## GaMn6Ge in P4/mmm, No. 123, +2% (100) biaxial strain, out-of-plane dimension fixed
HSEsol results
density of states within about 0.2 eV of the Fermi level: 0.354 states/eV per atom
spin polarisation near the Fermi level: 16.86 %
largest spin moment on one atom: 4.491 μB
energy relative to the unstrained cell: 6.944 meV/atom
mean in-plane stress, positive in tension: 3.328 GPa

## La2Rh4CoBi3 in P-4m2
N12 results
theoretical band gap: 0.00 eV

## tetragonal CsO2 in I4/mmm
optB88-vdW results
remark: without LO-TO splitting
top optical phonon: 1111 cm-1
experiment: highest zone-centre phonon 1136 cm⁻¹ (single crystal, Raman)

## In5GaAs3Sb3 in Pmm2, No. 25, +2.4% strain applied along the [100] axis
PET-OMat-S (machine-learned potential) results
volume: 32.2 Å³/atom

## Co3Mn2Si in P6_3/mmc, No. 194
MACE-MPA-0 (machine-learned potential) results
volume: 11.7 Å³/atom

## MnGe2O5 in P-1, No. 2
vdW-DF2 results
remark: not the ground state
net moment: 0.62 μB/atom

## Co2YCaSi in Imm2, No. 44
vdW-DF-cx results
theoretical band gap: 0.00 eV

## cubic TaNaO3
PBEsol results
volume: 12.3 Å³/atom
experiment: volume 12.15 Å³/atom (diffraction)

## monoclinic Y2O3, P = 20 GPa
MS1 results
hole mass (harmonic mean over directions): 2.115 m_e

## Mg2CaSrLi2Si2N6 in C2, No. 5
HSE06 results
volume: 11.9 Å³/atom

## Ga2InNAsP in Pm, No. 6
SevenNet-0 (machine-learned potential) results
lowest optical phonon at the zone centre (negative if imaginary): 53.87 cm⁻¹

## Ru4MnSi3 in I4/mmm, No. 139, cell parameters taken from MnRu4Ge3
r2SCAN results
net moment: 0.00 μB/atom

## Ge3Se4 in C2/m, No. 12, biaxially strained by +0.8% in the (010) plane
r2SCAN results
lattice constant a: 14.60 Å
lattice constant b: 3.736 Å
lattice constant c: 6.648 Å
density: 5.452 g/cm³
mean distance to the nearest neighbour: 2.639 Å
shortest distance from Se to its first shell of neighbours: 2.594 Å

## CuBaSi in P6_3/mmc, No. 194
HSE06 results
remark: doubtful: it includes the strain energy of another functional's geometry
energy of formation: -0.24 eV/atom

## Ga2Hg2Sr in P4/nmm, No. 129, +2% (110) biaxial strain, out-of-plane dimension fixed
BEEF-vdW results
remark: doubtful
density of states within about 0.2 eV of the Fermi level: 0.376 states/eV per atom

## Sn3Ag4Ba2P in P-4m2, No. 115
r2SCAN results
volume: 25.8 Å³/atom

## In2BiLaO6 in Pmn2_1, No. 31, biaxially strained by +0.5% in the (010) plane
HSE06 results
onset of strong absorption (10 per μm): 4.517 eV
reflectance at 589 nm: 15.94 %
refractive index at 589 nm: 2.329
extinction coefficient at 589 nm: 0.000
refractive index at 193 nm: 2.539
extinction coefficient at 193 nm: 1.278

## Bi8PdZnRh2 in Pmmm, No. 47
r2SCAN results
density: 10.87 g/cm³
mean distance to the nearest neighbour: 2.906 Å

## ReCl6 in P-31m, No. 162, biaxially strained by -1% in the (0001) plane
PBEsol+SOC results
net moment: 0.09 μB/atom

## Ba4TaNbO9 in P3c1
PBEsol results
theoretical band gap: 3.56 eV

## ZnRuSr2O6 in I4/m, No. 87
PBEsol results
elastic constant C44: -15.17 GPa
largest spin moment on one atom: 1.058 μB

## La2FeRhO6 in R-3
HSE06+BSE results
remark: doubtful
binding energy of the lowest direct exciton: 0.358 eV

## Ni3Fe2Co2 in Cm, No. 8
r2SCAN results
volume: 11.0 Å³/atom

## AgCuTiF8 in P3m1, No. 156, P = 12 GPa
r2SCAN results
spin polarisation near the Fermi level: -51.12 %

## PbZnNi6 in P-6m2, No. 187
PET-OMat-S (machine-learned potential) results
energy of formation: 0.05 eV/atom

## Tl2SnCl6 in Fm-3m, +0.75% biaxial strain in the (001) plane
HSE06@PBE results
theoretical smallest direct gap: 3.649 eV

## Pd5VTe in P4/mmm, No. 123, +1.5% strain applied along the [001] axis
PBEsol results
net moment: 0.00 μB/atom

## Fe3Mn in R-3m, No. 166
SCAN results
remark: doubtful: the run may have ended in a false, metastable or unconverged electronic or spin state
density of states within about 0.2 eV of the Fermi level: 0.680 states/eV per atom
mean Fermi velocity: 3.815 10⁵ m/s
spin polarisation near the Fermi level: 30.14 %
largest spin moment on one atom: 2.381 μB

## CdGa4Se7 in C2/c
r2SCAN results
density: 4.908 g/cm³
mean distance to the nearest neighbour: 2.420 Å
lattice constant a: 16.59 Å
lattice constant b: 11.27 Å
lattice constant c: 6.980 Å
β of the conventional cell: 101.7 °

## Sn2Mg2STe3 in P4mm, No. 99
PBEsol results
energy of formation: -0.57 eV/atom

## CdRbK3P2 in R3m, No. 160
rSCAN results
energy of formation: -0.43 eV/atom

## Sr2AlNbO6 in C2/m, on the lattice of Sr2TiNbO6
PBEsol results
bulk modulus: 141 GPa